Formula, Symmetry, lab value, Method, Volume [Å³ per atom]
CuAu-ordered CuGaS2, P-4m2, CuGaS2 (I-42d): volume 18.75 Å³/atom (diffraction), DFT-HSE06, 18.9
cubic Cl6CrCs2K, Fm-3m, -, DFT-HSE06, 31.1
CaCd7O8, P-6m2, -, DFT-HSE06, 15.4
trigonal As2Br3La4, P-3m1, -, vdW-DF-cx, 30.4